At the r²SCAN level, AlTh (Cmcm) shows a mean atomic volume of 27 Å^3/atom.

According to GGA-PBE, lithium bismuthate (R-3c) has a mean atomic volume of 12 Å^3/atom.

As measured, Te (P3221) has a volume of 33.77 Å³/atom (diffraction). At the GGA-PBEsol level, Te (P4/mmm) shows a mean atomic volume of 31 Å^3/atom.

According to r²SCAN, Nb5ZrN6 (R32) ((10-10) biaxial strain, ε = +1.5%) has a mean atomic volume of 11 Å^3/atom.

According to SevenNet-0+D3(BJ) (machine-learned potential), zirconium titanate (Cmmm) ((100) biaxial strain, ε = -0.8%) has a mean atomic volume of 12 Å^3/atom.

When AlN (P63mc) is measured, the volume is 10.43 Å³/atom (diffraction). According to rev-vdW-DF2, aluminum nitride (P63/mmc) has a mean atomic volume of 15 Å^3/atom.

At the r²SCAN level, SnGe3Te4 (C2/m) shows a mean atomic volume of 28 Å^3/atom.

According to BLYP, Au2CuSn3 (C2/m) (-3.6% biaxial strain in the (100) plane) has a mean atomic volume of 24 Å^3/atom.

According to rev-vdW-DF2, GeGaSbS4 (R3m) has a mean atomic volume of 21 Å^3/atom.

According to GGA-PBE, Ga2In2SeTe3 (Fmm2) ((001) biaxial strain, ε = -0.75%) has a mean atomic volume of 30 Å^3/atom.

According to PET-OMAD-S (machine-learned potential), Mo3WN4 (P2/m) has a mean atomic volume of 10 Å^3/atom.

At the GGA-PBEsol level, O3-NaCoO2 (R-3m) (+1% uniaxial strain along [1-100]) shows a mean atomic volume of 9 Å^3/atom.